zircon-type yttrium chromate(V) by revTPSS → effective isotropic shear modulus μ 42.4 GPa, isotropic Young's modulus 115 GPa, ν (polycrystalline) 0.352, elastic tensor component C11 214 GPa, elastic tensor component C12 57.6 GPa, elastic tensor component C13 84.8 GPa
rock-salt SrO [Fm-3m] by rev-vdW-DF2 → effective isotropic shear modulus μ 59.3 GPa, isotropic Young's modulus 146 GPa, ν (polycrystalline) 0.234, elastic tensor component C11 183 GPa, elastic tensor component C12 45.9 GPa, elastic tensor component C13 45.9 GPa [measured: shear modulus = 59.1 GPa (rock salt, single crystal, 298 K, Hill average from single-crystal constants, ultrasonic pulse), Young's modulus = 143 GPa (cubic, polycrystal, 293 K, isotropic average from single-crystal data), Poisson's ratio = 0.212 (rock salt, single crystal, 300 K, Hill average from single-crystal constants, ultrasonic pulse), C11 = 160.1 GPa (rock salt, single crystal), C12 = 46 GPa (298 K)]
LiGaO2 [Pna21] by r2SCAN+D3 → effective isotropic shear modulus μ 50.5 GPa, isotropic Young's modulus 129 GPa, ν (polycrystalline) 0.282, elastic tensor component C11 185 GPa, elastic tensor component C12 76.9 GPa, elastic tensor component C13 60.0 GPa
aluminium antimonide (AlSb) by revPBE+D3 → effective isotropic shear modulus μ 29.7 GPa, isotropic Young's modulus 75.8 GPa, ν (polycrystalline) 0.277, elastic tensor component C11 83.2 GPa, elastic tensor component C12 43.4 GPa, elastic tensor component C13 43.4 GPa [measured: shear modulus = 31.9 GPa, Young's modulus = 79.4 GPa (zincblende, isotropic polycrystal average), Poisson's ratio = 0.33 (zincblende), C11 = 89.39 GPa (sphalerite, 300 K, ultrasonic wave propagation), C12 = 44.3 GPa (300 K)]
tausonite (strontium titanium trioxide) by B3LYP → effective isotropic shear modulus μ 117 GPa, isotropic Young's modulus 289 GPa, ν (polycrystalline) 0.237, elastic tensor component C11 330 GPa, elastic tensor component C12 110 GPa, elastic tensor component C13 110 GPa [measured: shear modulus = 117 GPa (perovskite, isotropic aggregate value), Young's modulus = 285 GPa, Poisson's ratio = 0.226 (perovskite, cubic, 298 K, Hill average of single-crystal constants, ultrasonic pulse), C11 = 318.1 GPa (single crystal, 293 K, ultrasonic), C12 = 103 GPa (cubic perovskite, 298 K)]
wolframite-type magnesium wolframate by vdW-DF-cx → effective isotropic shear modulus μ 65.6 GPa, isotropic Young's modulus 170 GPa, ν (polycrystalline) 0.298, elastic tensor component C11 214 GPa, elastic tensor component C12 97.3 GPa, elastic tensor component C13 97.6 GPa
InVO4 [Cmcm] by BEEF-vdW → effective isotropic shear modulus μ 41.1 GPa, isotropic Young's modulus 105 GPa, ν (polycrystalline) 0.274, elastic tensor component C11 188 GPa, elastic tensor component C12 59.0 GPa, elastic tensor component C13 62.5 GPa
ThO2 [Fm-3m] by PBE → effective isotropic shear modulus μ 87.4 GPa, isotropic Young's modulus 227 GPa, ν (polycrystalline) 0.298, elastic tensor component C11 351 GPa, elastic tensor component C12 106 GPa, elastic tensor component C13 106 GPa [measured: shear modulus = 100.6 GPa (polycrystal, 298 K, resonance), Young's modulus = 238 GPa (298 K), Poisson's ratio = 0.284 (single crystal), C11 = 367 GPa (fluorite, single crystal, 300 K, ultrasonic pulse-echo), C12 = 106 GPa (fluorite, single crystal, 300 K, ultrasonic pulse-echo)]
potassium lead chloride (KPb2Cl5) [P21/c, #14] by AM05 (remark: it relaxed far from the starting structure) → effective isotropic shear modulus μ 9.77 GPa, isotropic Young's modulus 24.7 GPa, ν (polycrystalline) 0.264, elastic tensor component C11 35.9 GPa, elastic tensor component C12 10.8 GPa, elastic tensor component C13 15.4 GPa [measured: shear modulus = 11 GPa (G44, approximate), Young's modulus = 24.9 GPa (single crystal, E2, along axis 2, approximate)]
Mn3Sn [P63/mmc, #194] by r2SCAN+rVV10 → effective isotropic shear modulus μ 43.0 GPa, isotropic Young's modulus 108 GPa, ν (polycrystalline) 0.256
β-HfB2O5 by PBE0 → effective isotropic shear modulus μ 148 GPa, isotropic Young's modulus 368 GPa, ν (polycrystalline) 0.245, elastic tensor component C11 422 GPa, elastic tensor component C12 147 GPa, elastic tensor component C13 110 GPa
rocksalt potassium iodide by vdW-DF2 → effective isotropic shear modulus μ 6.71 GPa, isotropic Young's modulus 17.1 GPa, ν (polycrystalline) 0.278, elastic tensor component C11 31.5 GPa, elastic tensor component C12 3.6 GPa, elastic tensor component C13 3.6 GPa [measured: shear modulus = 6.21 GPa, Young's modulus = 15 GPa (polycrystal, 298 K), Poisson's ratio = 0.29 (polycrystal, 298 K), C11 = 26.7 GPa (adiabatic), C12 = 4.3 GPa (rocksalt)]
rhombohedral B4C [R-3m] by r2SCAN+D4 → effective isotropic shear modulus μ 190 GPa, isotropic Young's modulus 450 GPa, ν (polycrystalline) 0.185, elastic tensor component C11 528 GPa, elastic tensor component C12 116 GPa, elastic tensor component C13 74.5 GPa [measured: shear modulus = 190 GPa (300 K), Young's modulus = 450 GPa (technical ceramic), Poisson's ratio = 0.207 (B4C type)]
antifluorite diberyllium boride [Fm-3m, #225] by r2SCAN+D3 → effective isotropic shear modulus μ 123 GPa, isotropic Young's modulus 290 GPa, ν (polycrystalline) 0.182, elastic tensor component C11 277 GPa, elastic tensor component C12 89.2 GPa, elastic tensor component C13 89.2 GPa [measured: shear modulus = 123 GPa (ceramic, ultrasonic velocity)]
karrooite (magnesium dititanate) by r2SCAN → effective isotropic shear modulus μ 79.3 GPa, isotropic Young's modulus 207 GPa, ν (polycrystalline) 0.306, elastic tensor component C11 331 GPa, elastic tensor component C12 158 GPa, elastic tensor component C13 112 GPa [measured: Young's modulus = 250 GPa (298 K)]
monoclinic copper germanium sulphide by r2SCAN → effective isotropic shear modulus μ 37.0 GPa, isotropic Young's modulus 96.5 GPa, ν (polycrystalline) 0.304, elastic tensor component C11 145 GPa, elastic tensor component C12 56.4 GPa, elastic tensor component C13 47.6 GPa